## LiIr₂ [No. 227]
DFT (PBEsol) results
calculated band gap: 0.00 eV

## ScInAu₂O₆ [No. 10]
hybrid DFT (HSE06) results
calculated band gap: 2.05 eV

## Ba2Cu2Cd2S5 [C2/m], -1% uniaxial strain along [001]
hybrid DFT (HSE06) results
calculated band gap: 2.19 eV
experiment: unstrained Ba2Cu2Cd2S5 (C2/m): band gap 2.21 eV (UV-vis diffuse reflectance)

## MnCo₄Al₂In [No. 47]
PBEsol+DMFT results
calculated band gap: 0.00 eV

## Ba₂GaTaO₆ [No. 225]
hybrid DFT (HSE06) results
calculated band gap: 5.47 eV

## La₂MnO₄ [No. 139]
r²SCAN+rVV10 results
remark: not the ground state
calculated band gap: 0.00 eV

## Sr₇MgSi₄ [No. 215]
hybrid DFT (HSE06) results
calculated band gap: 0.81 eV

## Bi₂Se₃ [No. 11], -4.5% isotropic strain within the (100) plane
r²SCANh+SOC results
calculated band gap: 1.17 eV
experiment: unstrained Bi2Se3 (tetradymite, R-3m): band gap 0.27 eV (298 K)